Calculated properties

crystal	space group	measured	method	formation energy [eV/atom]
CeCo3B2	P6/mmm	-	r2SCAN+D3	-0.41
MgBr2	P-3m1	formation enthalpy -524.2 kJ/mol (powder, 298 K, solution calorimetry)	optB88-vdW	-1.59
B1 TaC	-	formation enthalpy -34.6 kcal/mol, or -0.75 eV/atom (298 K)	r2SCAN, corrected for spin-orbit coupling	-0.68
rutile TiO2	P4_2/mnm	formation enthalpy -943.9 kJ/mol, or -3.261 eV/atom (298 K, CODATA review of thermochemical data)	r2SCAN+D3	-3.33